Simulation summary

ZnPbS2 (P4mm) | rev-vdW-DF2 | unit-cell edge length a 4.851 Å | c-axis length 3.855 Å | ρ 6.164 g/cc | mean nearest-neighbour (NN) spacing 2.559 Å | shortest Pb–neighbor distance in the first coordination shell 2.958 Å | maximum first-shell Pb–neighbour separation r_max 3.249 Å
GeSi7 (Cm, No. 8), P = 0.5 GPa | PBEsol | unit-cell edge length a 12.78 Å | cell length b 3.856 Å | c-axis length 6.671 Å | ρ 2.763 g/cc | mean nearest-neighbour (NN) spacing 2.351 Å | shortest Si–neighbor distance in the first coordination shell 2.340 Å
FeLi2N6Os (R-3, No. 148), P = 4 GPa | PBE | unit-cell edge length a 5.143 Å | c-axis length 12.23 Å | ρ 6.114 g/cc | mean nearest-neighbour (NN) spacing 1.895 Å | shortest Os–neighbor distance in the first coordination shell 1.933 Å | maximum first-shell Os–neighbour separation r_max 1.933 Å
LaLiSe8W2 (I-4, No. 82) | PBEsol | unit-cell edge length a 6.384 Å | c-axis length 15.51 Å | ρ 6.017 g/cc | mean nearest-neighbour (NN) spacing 2.439 Å
Al3As5In3P (P3m1, No. 156) | LDA | unit-cell edge length a 4.103 Å | c-axis length 20.13 Å | ρ 4.701 g/cc | mean nearest-neighbour (NN) spacing 2.472 Å | shortest In–neighbor distance in the first coordination shell 2.561 Å | maximum first-shell In–neighbour separation r_max 2.614 Å
Ti2V2AlN3 (P63mc), at 4 GPa | PBE | unit-cell edge length a 2.942 Å | c-axis length 22.80 Å | ρ 5.181 g/cc | mean nearest-neighbour (NN) spacing 2.124 Å | shortest Ti–neighbor distance in the first coordination shell 2.015 Å | maximum first-shell Ti–neighbour separation r_max 2.120 Å
HfLa4O14Ti3 (R-3m, No. 166) | PBE | unit-cell edge length a 7.470 Å | c-axis length 18.30 Å | ρ 6.207 g/cc | mean nearest-neighbour (NN) spacing 2.085 Å | shortest O–neighbor distance in the first coordination shell 2.002 Å | maximum first-shell O–neighbour separation r_max 2.289 Å
In4Te2SeS (P3m1), -1% biaxial strain in the (0001) plane | PBE+D3(BJ) | unit-cell edge length a 4.107 Å | c-axis length 17.07 Å | ρ 5.496 g/cc | mean nearest-neighbour (NN) spacing 2.714 Å | shortest Se–neighbor distance in the first coordination shell 2.679 Å | maximum first-shell Se–neighbour separation r_max 2.679 Å
PtCoO2 (R-3m), +3% uniaxial strain along [0001] | PBEsol | unit-cell edge length a 2.782 Å | c-axis length 18.26 Å | ρ 11.64 g/cc | mean nearest-neighbour (NN) spacing 1.931 Å | shortest Pt–neighbor distance in the first coordination shell 2.036 Å | maximum first-shell Pt–neighbour separation r_max 2.036 Å; vs observed: unstrained PtCoO2 (delafossite, R-3m): a = 2.82, c = 17.8 Å
Ba2Mn3Fe12Ga2 (R-3m) | PBE | unit-cell edge length a 8.778 Å | c-axis length 12.35 Å
MnO9Ru2Sr3 (P6_3mc, No. 186) | PBE+U | unit-cell edge length a 5.661 Å | c-axis length 14.05 Å
BiFe3GaMn3 (P-6m2, No. 187), uniaxial strain ∥ [0001]: -2% | PBE | unit-cell edge length a 5.464 Å | c-axis length 4.154 Å | ρ 9.446 g/cc | mean nearest-neighbour (NN) spacing 2.523 Å | shortest Ga–neighbor distance in the first coordination shell 2.673 Å | maximum first-shell Ga–neighbour separation r_max 2.739 Å
S2SeZn3 (Cm, No. 8), ordered, space group Imm2 | LDA | unit-cell edge length a 6.605 Å | cell length b 11.45 Å | c-axis length 3.814 Å | ρ 4.785 g/cc | mean nearest-neighbour (NN) spacing 2.314 Å
Cs4Cu6Te5 (P31m, No. 157), (11-20) plane strained biaxially by +0.8% | PBE | unit-cell edge length a 10.73 Å | c-axis length 6.290 Å | ρ 4.149 g/cc | mean nearest-neighbour (NN) spacing 2.824 Å | shortest Te–neighbor distance in the first coordination shell 2.453 Å | maximum first-shell Te–neighbour separation r_max 2.477 Å
Br3RbSn (Pm-3m, No. 221), (111) plane strained biaxially by -0.5% | PBE | unit-cell edge length a 5.873 Å | ρ 3.639 g/cc | mean nearest-neighbour (NN) spacing 3.177 Å | shortest Rb–neighbor distance in the first coordination shell 4.136 Å | maximum first-shell Rb–neighbour separation r_max 4.169 Å | strain component in the direction normal to (111) 0.681 %
Y5CoSn3 (P63/mcm) | PBE | unit-cell edge length a 9.093 Å | c-axis length 6.589 Å
Mo2PTe2 (R-3m, No. 166) | PBE+D3(BJ) | unit-cell edge length a 3.728 Å | ρ 7.587 g/cc | mean nearest-neighbour (NN) spacing 2.567 Å
CdTe5Zn4 (I-4m2, No. 119), uniaxial strain ∥ [001]: -0.5% | LDA | unit-cell edge length a 4.307 Å | c-axis length 30.39 Å | ρ 5.960 g/cc | mean nearest-neighbour (NN) spacing 2.621 Å | shortest Te–neighbor distance in the first coordination shell 2.603 Å | maximum first-shell Te–neighbour separation r_max 2.755 Å
Al5AuW2 (P4/mmm, No. 123), P = 5 GPa | PBE | unit-cell edge length a 3.855 Å | c-axis length 8.188 Å | ρ 9.549 g/cc | mean nearest-neighbour (NN) spacing 2.726 Å | shortest Al–neighbor distance in the first coordination shell 2.726 Å | maximum first-shell Al–neighbour separation r_max 2.837 Å
HfMo4N6Zr (R3, No. 146), (0001) plane strained biaxially by +0.8% | PBE | unit-cell edge length a 5.117 Å | c-axis length 17.27 Å | ρ 9.384 g/cc | mean nearest-neighbour (NN) spacing 2.213 Å | shortest Mo–neighbor distance in the first coordination shell 2.199 Å | maximum first-shell Mo–neighbour separation r_max 2.254 Å
GeSi2Sn (P3m1, No. 156), P = 4 GPa | PBE | unit-cell edge length a 4.030 Å | c-axis length 6.677 Å | ρ 4.376 g/cc | mean nearest-neighbour (NN) spacing 2.409 Å | shortest Si–neighbor distance in the first coordination shell 2.337 Å | maximum first-shell Si–neighbour separation r_max 2.521 Å
Co3Fe (C2/m, No. 12), (001) plane strained biaxially by -2.4% | PBEsol | unit-cell edge length a 7.975 Å | cell length b 2.408 Å | c-axis length 4.348 Å | ρ 9.356 g/cc | mean nearest-neighbour (NN) spacing 2.404 Å | shortest Co–neighbor distance in the first coordination shell 2.403 Å
orthorhombic GeNi (Pnma, No. 62), (100) plane strained biaxially by -1.6% | PBEsol | unit-cell edge length a 5.417 Å | cell length b 3.387 Å | c-axis length 5.642 Å | ρ 8.426 g/cc | mean nearest-neighbour (NN) spacing 2.323 Å | shortest Ge–neighbor distance in the first coordination shell 2.323 Å; vs observed: GeNi (Pnma): a = 5.381, b = 3.428, c = 5.811 Å (on the paper's own axes)
MoO6W (P2_1/m, No. 11), (001) plane strained biaxially by +1.5% | rev-vdW-DF2 | unit-cell edge length a 3.898 Å | cell length b 3.794 Å | c-axis length 13.90 Å | ρ 6.076 g/cc | mean nearest-neighbour (NN) spacing 1.791 Å | shortest W–neighbor distance in the first coordination shell 1.709 Å